Simulation summary

compound  space group  system  observed  method  remark  result
Ni2Si  P-62m  (10-10) surface, 5.5 Å film  -  PBEsol+DMFT  -  largest long-lived d-shell local moment in the paramagnetic state 0.162 Bohr magnetons; instantaneous d-shell moment (maximum over sites) 0.986 Bohr magnetons; quasiparticle mass enhancement 1.431
D03 Fe<sub>3</sub>Ge  -  nickel-for-iron substitution (next to 4 Fe and 4 Ge), 1 out of 24  -  r²SCAN  -  substitution energy E<sub>sub</sub> -0.69 eV
cubic Ga1 Mn2 V1  No. 225  -  net moment 0.47 μB/atom (at 5 K, on a polycrystal)  DFT-LDA  doubtful  net spin moment 0.51 μ_B/atom
cubic Sc2O3  Ia-3  Sn substituting for Sc (site 2 of 2), 1 in 16  undoped Sc2O3 (Ia-3): band gap 6.3 eV  GW (G₀W₀@r2SCAN)  -  calculated widest DOS gap near the Fermi level E<sub>F</sub> 3.466 eV; calculated HOMO-LUMO energy gap ΔE<sub>HL</sub> 1.484 eV
triclinic diniobium pentoxide  No. 2  gallium-for-niobium substitution, 1 out of 8  -  r2SCANh  -  calculated HOMO-LUMO energy gap ΔE<sub>HL</sub> 0.175 eV; total spin moment m<sub>s</sub> of the cell 2 Bohr magnetons; largest single-site spin moment (m<sub>max</sub>) 1.001 Bohr magnetons
Ag2Zn2TeO6  C2/m  (010) surface, 4.6 Å film  -  N12-SX  -  valence band maximum below the vacuum level 5.93 eV
PtNi3  R-3m  (10-10) surface, 6.8 Å film  -  DFT-LDA  -  density of electronic states g(E) within roughly 0.2 eV on either side of the Fermi level 1.880 states/eV per atom; spin polarisation near the Fermi level -72.70 %; largest single-site spin moment (m<sub>max</sub>) 0.800 Bohr magnetons
tetragonal Ag1 Al1 Cd1 Hg1 Te4  No. 82  -  -  DFT-LDA  -  formation energy -0.28 eV per atom
tetragonal Al1 Be1 In1 Se4  No. 82  tin-for-indium substitution, 1 out of 8  -  r²SCAN  -  cell parameter a 5.650 Å; c-axis lattice parameter 10.71 Å; average distance from the impurity site to the 4 nearest atoms 2.702 Å; relative change in mean atomic volume 0.622 %
Ga3Al3Sb2PAs3  Cm  (010) surface, 12.3 Å film  -  GGA-PBEsol  -  surface energy per unit area 0.66 J/m²
monoclinic F1 In1 Se1  No. 12  2D sheet, 2L  -  DFT-LDA  -  cleaving energy 0.21 J/m²
trigonal F6 Na1 Pt1 Rb1  No. 149  neutral fluorine interstitial, 27-atom host supercell  -  MS-B86bl  -  total spin moment m<sub>s</sub> of the cell 1 Bohr magnetons; largest single-site spin moment (m<sub>max</sub>) 0.279 Bohr magnetons
monoclinic Ir2 La2 Ni1  No. 12  silver-for-iridium substitution, 1 out of 12  -  r2SCAN+rVV10  -  density of electronic states g(E) within roughly 0.4 eV on either side of the Fermi level 0.636 states/eV per atom
Y3RhGa3Si2  P31m  neutral Ga-on-Y antisite, 27-atom cell, from the pure elements  -  GGA-PBEsol  -  E<sub>f</sub> 2.40 eV
orthorhombic Ru6 Si1 V5  No. 65  -  -  HSE  doubtful: it includes the strain energy of another functional's geometry  formation energy -0.51 eV per atom
RhPt2Ni5  I4/mmm  -  -  HSE  -  density of electronic states g(E) within roughly 0.4 eV on either side of the Fermi level 0.389 states/eV per atom; spin polarisation near the Fermi level -38.35 %; largest single-site spin moment (m<sub>max</sub>) 1.242 Bohr magnetons
GaAl2N3  C2/m  (100) surface, 12.3 Å film  -  HSE  -  electron affinity χ 2.05 eV
tetragonal Au1 P5 Sr8  No. 82  neutral strontium vacancy (site 1 of 2), 28-atom host supercell  -  optB88-vdW  -  total spin moment m<sub>s</sub> of the cell 1.974 Bohr magnetons; largest single-site spin moment (m<sub>max</sub>) 0.193 Bohr magnetons
Y2H2ClI3  P3m1  Se substituting for Cl, 1 in 4  -  rVV10  doubtful: the moment doesn't fit the electron count, so bands are partly filled on this k-mesh  total spin moment m<sub>s</sub> of the cell 0.771 Bohr magnetons; largest single-site spin moment (m<sub>max</sub>) 0.283 Bohr magnetons
TaRuCoPt  Pmmm  Mn substituting for Co, 1 in 8  -  GGA-PBEsol  -  substitution energy E<sub>sub</sub> 0.25 eV
rhombohedral magnesium diiodide  No. 166  2D sheet, 1 ML  -  DFT-LDA  -  electron band mass 0.39 m_0
monoclinic Cu2 Se2 Si1 Te2 Zn1  No. 5  germanium-for-silicon substitution, 1 out of 4  -  DFT-LDA  doubtful: it includes the strain energy of another functional's geometry  substitution energy E<sub>sub</sub> 0.22 eV
rhombohedral Ba1 Ga4 Pd2 Rh1 (11-20) surface  No. 166  film 4.2 angstroms in thickness  -  HSE  doubtful: it includes the strain energy of another functional's geometry  surface energy per unit area 0.97 J/m²
rhombohedral In3 Se4  No. 166  lutetium-for-indium substitution (6-fold site), 1 out of 12  -  rVV10  -  cell parameter a 4.115 Å; c-axis lattice parameter 38.31 Å; average distance from the impurity site to the 6 nearest atoms 2.857 Å; relative change in mean atomic volume 1.125 %